DFT results

## HfSnO4 (P-421m)
DFT (PBEsol) results
static dielectric constant κ: 18.2

## zinc-blende aluminum nitride
DFT (PBEsol) results
static dielectric constant κ: 8.4
measured: AlN (F-43m): static permittivity 8.07 (film, from the ellipsometric dielectric function)

## LaLuO3 (P3m1), +1.5% biaxial strain in the (0001) plane
DFT (PBEsol) results
static dielectric constant κ: 22.5
measured: unstrained LaLuO3 (perovskite, Pnma): static permittivity 22 (single crystal)

## α-cristobalite silica (P41212), (100) plane strained biaxially by +1%
DFT (PBEsol) results
static dielectric constant κ: 4.0
measured: unstrained SiO2 (cristobalite, P41212): static permittivity 3.81 (ceramic, microwave frequency)